Simulation summary

Calculations on CuAu-ordered InCuS₂ (space group P-4m2) (+1% (100) biaxial strain) with DFT (PBEsol) (remark: without LO-TO splitting) yield a highest Γ-point phonon frequency of 299 cm^-1. In the lab, unstrained InCuS2 (I-42d) shows a highest zone-centre phonon of 328 cm⁻¹ (infrared spectroscopy). Calculations on PbSnAu₂Ag₂O₄ (space group C2) (+1% (001) biaxial strain) with DFT (r2SCAN) (remark: without LO-TO splitting) yield a highest Γ-point phonon frequency of 550 cm^-1. Calculations on AlMn₂Ge (space group I4mm) (+1% [110] uniaxial strain) with SevenNet-l3i5 (machine-learned potential) (remark: without LO-TO splitting) yield a highest Γ-point phonon frequency of 414 cm^-1. With SevenNet-l3i5 (machine-learned potential), we obtain for Ba2Ag2S2Se (space group C2/m) (+3% biaxial strain in the (001) plane) (remark: without LO-TO splitting) a highest Γ-point phonon frequency of 196 cm^-1. With DFT (r2SCAN), we obtain for ordered In₀.₅GaAl₀.₅O₃ (space group R-3) (remark: without LO-TO splitting) a highest Γ-point phonon frequency of 701 cm^-1. With DFT-LDA, we obtain for L12 Ir₃Hf (under 2 GPa pressure) (remark: without LO-TO splitting) a highest Γ-point phonon frequency of 185 cm^-1. Calculations on α-CO (space group P213) with HSE06+D3 (remark: without LO-TO splitting) yield a highest Γ-point phonon frequency of 2235 cm^-1. When it is measured, the highest zone-centre phonon is 2139 cm⁻¹ (Raman scattering). Calculations on FeCa₂O₃ (space group Immm) with DFT (PBEsol) (remark: without LO-TO splitting) yield a highest Γ-point phonon frequency of 692 cm^-1. Calculations on InSc₂YN (space group P4/mmm) (+1.5% [110] uniaxial strain) with DFT (PBEsol) (remark: without LO-TO splitting) yield a highest Γ-point phonon frequency of 486 cm^-1. With DFT (r2SCAN), we obtain for Al₃NAs₂ (space group P3m1) (remark: without LO-TO splitting) a highest Γ-point phonon frequency of 729 cm^-1. With DFT (PBEsol), we obtain for ordered Zn₀.₅Cd₀.₅Ga₂O₄ (space group C2/m) (remark: without LO-TO splitting) a highest Γ-point phonon frequency of 676 cm^-1. With PET-OMat-S (machine-learned potential), we obtain for PbGe₃Si₂N₈ (space group R-3m) (remark: without LO-TO splitting) a highest Γ-point phonon frequency of 782 cm^-1. Calculations on KNa4CuO2Se (space group P4/mmm) (-1.5% uniaxial strain along [001]) with DFT (r2SCAN) (remark: without LO-TO splitting) yield a highest Γ-point phonon frequency of 682 cm^-1. Calculations on In6GaAlAs8 (space group R3m) with PET-OMAD-S (machine-learned potential) (remark: without LO-TO splitting) yield a highest Γ-point phonon frequency of 348 cm^-1. Calculations on Ba₄N₂FI (space group R-3m) with hybrid DFT (HSE06) (remark: without LO-TO splitting) yield a highest Γ-point phonon frequency of 418 cm^-1. With DFT (r2SCAN), we obtain for MgTe (space group R3m) (remark: without LO-TO splitting) a highest Γ-point phonon frequency of 274 cm^-1. Calculations on 3R-MoSe₂ (space group R3m) (+1.5% [1-100] uniaxial strain) with HSE06+D3 (remark: without LO-TO splitting) yield a highest Γ-point phonon frequency of 369 cm^-1. In experiments on MoSe2 (bilayer, P63/mmc), the highest zone-centre phonon is 354 cm⁻¹ (few layers, 2 layers, 4 K, near-resonant Raman). With MACE-MPA-0 (machine-learned potential), we obtain for ordered Hg₀.₈Cd₀.₂Se₀.₈Te₀.₂ (space group Imm2) (fixed Hg₄ZnSe₄Te cell) (remark: without LO-TO splitting) a highest Γ-point phonon frequency of 172 cm^-1. With hybrid DFT (HSE06), we obtain for CuAlCo (space group I4mm) (remark: without LO-TO splitting) a highest Γ-point phonon frequency of 325 cm^-1. With SevenNet-0 (machine-learned potential), we obtain for FeGe2 (space group I4/mcm) (remark: without LO-TO splitting) a highest Γ-point phonon frequency of 174 cm^-1. With rVV10, we obtain for NiO₂F₂ (space group P-1) (+1.2% [010] uniaxial strain) (remark: without LO-TO splitting) a highest Γ-point phonon frequency of 1186 cm^-1. With hybrid DFT (HSE06), we obtain for TaSi₂ (space group Cmcm) (fixed ZrSi₂ cell) (remark: without LO-TO splitting) a highest Γ-point phonon frequency of 358 cm^-1. Calculations on ordered Sn₀.₂₅Ge₀.₅Si₀.₂₅O₂ (space group P-4) with r²SCAN+D3(BJ)-ATM (remark: without LO-TO splitting) yield a highest Γ-point phonon frequency of 1019 cm^-1. Calculations on VNb (space group Fd-3m) (on the lattice of TaNb) with DFT (r2SCAN) (remark: doubtful; without LO-TO splitting) yield a highest Γ-point phonon frequency of 199 cm^-1. With vdW-DF3-opt2, we obtain for Ag₃Au (space group I4/mmm) (remark: without LO-TO splitting) a highest Γ-point phonon frequency of 167 cm^-1. With DFT (r2SCAN), we obtain for CrMgSr₂O₆ (space group I4/m) (remark: without LO-TO splitting) a highest Γ-point phonon frequency of 790 cm^-1. With vdW-DF2, we obtain for VLiMgO₄ (space group Cmcm) (under 5 GPa pressure) (remark: without LO-TO splitting) a highest Γ-point phonon frequency of 879 cm^-1. Calculations on KNaCa2I2Br4 (space group Amm2) with DFT (PBEsol) (remark: without LO-TO splitting) yield a highest Γ-point phonon frequency of 219 cm^-1. With hybrid DFT (HSE06), we obtain for CaHOBr (space group P63mc) (on the lattice of SrHOBr) (remark: without LO-TO splitting) a highest Γ-point phonon frequency of 3785 cm^-1. With GFN1-xTB (tight binding), we obtain for ordered InAs₀.₂₅P₀.₇₅ (space group Pm-3m) (remark: without LO-TO splitting) a highest Γ-point phonon frequency of 277 cm^-1. With MACE-MPA-0 (machine-learned potential), we obtain for Sn4MgSe2Te3 (space group R3m) (on the lattice of Pb4MgSe2Te3) (remark: without LO-TO splitting) a highest Γ-point phonon frequency of 167 cm^-1. Calculations on hexagonal ZnS (shear strain of +6.75% between the [1-100] and [0001] directions) with hybrid DFT (HSE06) (remark: without LO-TO splitting) yield a highest Γ-point phonon frequency of 334 cm^-1. As measured, unstrained ZnS (F-43m) has a highest zone-centre phonon of 277.5 cm⁻¹ (16 K, Raman scattering).